We ran r2SCAN on the (0 0 1) surface of Ni₂CoB in Pnma and found that its work function is 4.89 eV.

We ran r²SCAN+rVV10 on SnK₃BS₅ in Cm and found that its formation energy is -1.02 eV per atom.

We ran r²SCAN+rVV10 on BaNaKO₂ in P-3m1 and found that its density is 4.09 g/cm³ and its cohesive energy is 3.88 eV/atom.

When the (001) surface of CsCuSc2S4 in P2/m is calculated with r²SCAN+rVV10, the surface energy is 0.53 J/m².

When Sn₄ZnPt₅Pd₄Sc₅ in I-4 is calculated with r2SCAN, the calculated band gap is 0.00 eV.

When the (0 0 1) surface of Ga₆CoNa in P4/mmm (non-spin-polarized) is calculated with r2SCAN, the work function is 3.46 eV.

We ran r2SCAN on the (1 3 0) surface of Hf₂Pb₃O₁₀ in Pca2₁ and found that its surface energy is 1.28 J/m².

We ran PBE0 on MoHgB in Imma and found that its net magnetic moment is 0.00 μB per atom.

We ran r2SCAN on Cu₃NaO₄ in Pmmm and found that its shear modulus is 33 GPa and its Young's modulus is 89 GPa.

We ran r²SCAN+rVV10 on TlIO₇Se in P-1 and found that its exfoliation energy is 35.3 meV/Å² and its exfoliation energy without the dispersion term is 22.4 meV/Å².

We ran r2SCAN on the (0 0 1) surface of Pd₅Ni in P4/nmm and found that its work function is 5.06 eV.

When the (11-21) surface of PtRbCs in P6₃/mmc is calculated with r²SCAN+rVV10 (remark: perhaps lowered by a distortion), the surface energy is 0.38 J/m².

We ran r2SCAN on Ti₃ScC₃N in P4/nmm and found that its shear modulus is 188 GPa and its Young's modulus is 450 GPa.

We ran r2SCAN on interstitial He in NaY2Al7C7 in P-6m2 and found that its binding energy of one added He atom is -0.85 eV, its volume that one added He atom takes up is 4.6 Å³ and its change of the cell's net moment with one He atom added is 0.00 μB.

We ran r2SCAN on the (2 1 1) surface of Sn₂AgY in P4/mmm and found that its work function is 3.79 eV.

When the (3-1-21) surface of Zr6Ru6OsAl in R-3 is calculated with r2SCAN, the surface energy is 2.55 J/m².

We ran r²SCAN+U on MoLa₂O₆ in C2/c and found that its volume is 14.8 Å³ per atom. In experiments on MoLa2O6 (I-42m), the volume is 14.85 Å³/atom (diffraction).

We ran r2SCAN on ScLi₂Ge₂ in I4/mmm and found that its bulk modulus is 58 GPa.

When IrSr₂ in I4/mcm is calculated with PBEsol, the shear modulus is 22 GPa and the Young's modulus is 57 GPa.

We ran r²SCAN+rVV10 on Cd₆GeTe₈ in Imm2 and found that its shear modulus is 12 GPa and its Young's modulus is 32 GPa.

We ran r2SCAN on Ti₃SrO₇ in Cmce and found that its net magnetic moment is 0.00 μB per atom.

We ran the study of adsorption in HSE06+D4 (starting from r²SCAN's structures) on the (0001) surface of KHf3TaC3S2 in R3m (remark: on one of two sides that nearly tie) and found that its adsorption energy of O by HSE06+D4 is 1.92 eV.

When Tl2In3Re5O20 in C2/c is calculated with r2SCAN, the formation energy is -1.61 eV per atom.

When the (1 2 2) surface of SnRh₄FeMn₂ in Pmmn is calculated with r2SCAN, the surface energy is 1.93 J/m².